DFT results

| Crystal | Space group | Functional | Result | expt. |
|---|---|---|---|---|
| monoclinic Lu2Mo3Si4 | No. 14 | GGA-PBE | ρ 8.46 g cm⁻³; energy above the lowest-energy combination of other phases 8 meV/atom; cohesion energy 5.74 eV/atom; total density of states (TDOS) at EF 0.36 per eV per atom | - |
| monoclinic ordered W0.5Mo0.5Br2Cl | No. 12 | r2SCAN+U+rVV10 | ρ 4.90 g cm⁻³; energy above the lowest-energy combination of other phases 30 meV/atom | - |
| orthorhombic Cs2Bi2MnS5 | No. 62 | r2SCAN+rVV10 | ρ 5.01 g cm⁻³; energy above the lowest-energy combination of other phases 1 meV/atom; cohesion energy 3.54 eV/atom | - |
| cubic TlBaScF6 | No. 216 | r2SCAN0 | magnetization M 0.00 μ_B/atom | - |
| orthorhombic LaOsC2 | No. 38 | r2SCAN meta-GGA | ρ 9.50 g cm⁻³; energy above the lowest-energy combination of other phases 127 meV/atom; cohesion energy 6.98 eV/atom; total density of states (TDOS) at EF 0.35 per eV per atom | - |
| Th5O8Se2 | I4/mmm | r2SCAN meta-GGA | E_f -3.80 eV/atom | - |
| monoclinic Li2AgF4 | No. 15 | a test of r2SCAN's magnetic order (no splitting calculated) | HSE06 mean altermagnetic band splitting 0.000 eV | - |
| ZnFe2O4 | R3m | GGA-PBE | mean atomic volume 10.8 Å³ per atom | ZnFe2O4 (Fd-3m): volume 10.74 Å³/atom (diffraction) |
| hexagonal NaZnAs | No. 187 | r2SCAN+rVV10 | ρ 4.08 g cm⁻³; energy above the lowest-energy combination of other phases 52 meV/atom; cohesion energy 2.44 eV/atom | - |
| hexagonal Mn4FeSb5 | No. 194 | r2SCAN meta-GGA | mean atomic volume 21.2 Å³ per atom | - |
| orthorhombic cesium tin bromide | No. 62 | HSEsol | mean atomic volume 37.8 Å³ per atom | - |
| CuHf4N3 | R-3m | r2SCAN meta-GGA | mean atomic volume 13.2 Å³ per atom | - |
| L10 FeNi | P4/mmm | GGA-PBE | ρ 8.40 g cm⁻³; energy above the lowest-energy combination of other phases -7 meV/atom; cohesion energy 4.90 eV/atom; total density of states (TDOS) at EF 0.62 per eV per atom | FeNi (tetrataenite, P4/mmm): density 8.28 g/cm³ |
| orthorhombic CaCuO2Br | No. 63 | r2SCANh | theoretical E_gap 1.92 eV | - |
| tetragonal FeIn2F4 | No. 139 | r2SCAN+U | ρ 4.99 g cm⁻³; energy above the lowest-energy combination of other phases 120 meV/atom | - |
| orthorhombic Li4Mn3O8 | No. 22 | r2SCAN+U | largest local moment 2.60 μB; saturation magnetisation μ_0M_s 0.81 T; energetic preference for ferromagnetism over the lowest-lying alternative ordering 7 meV per magnetic atom | - |
| hexagonal Au2Sn2Bi | No. 194 | r2SCAN meta-GGA | magnetization M 0.00 μ_B/atom | - |
| hexagonal FeCoB | No. 180 | r2SCAN meta-GGA | largest local moment 2.38 μB; saturation magnetisation μ_0M_s 1.62 T; absolute value of the spin polarization at EF 49 %; energetic preference for ferromagnetism over the lowest-lying alternative ordering 121 meV per magnetic atom | - |
| rhombohedral Cs3Sn3Bi | No. 161 | HSE06 hybrid DFT | theoretical smallest direct gap 1.60 eV | - |
| hexagonal FeNiAs | No. 189 | r2SCAN meta-GGA | ρ 8.14 g cm⁻³; total density of states (TDOS) at EF 0.38 per eV per atom | - |
| orthorhombic ZrGeTe4 | No. 36 | r2SCAN meta-GGA | ρ 5.93 g cm⁻³; energy above the lowest-energy combination of other phases -35 meV/atom; cohesion energy 3.71 eV/atom | - |
| NdRh6Be2Pb | Fm-3m | the learned potential PET-OMat, at its own relaxed structure and not DFT's | MLIP-relaxed volume 15.62 Å³ per atom; MLIP formation energy (MLIP-relaxed structures) -0.243 eV/atom; ΔE_MLIP vs. competing phases (all phases MLIP-relaxed) 216 meV/atom | - |
| rhombohedral MnFe2TcO6 | No. 146 | r2SCAN+U | largest local moment 4.05 μB; saturation magnetisation μ_0M_s 0.22 T; energetic preference for ferromagnetism over the lowest-lying alternative ordering -255 meV per magnetic atom | - |
| tetragonal W5Pd4Si4 | No. 87 | GGA-PBE | magnetization M 0.00 μ_B/atom | - |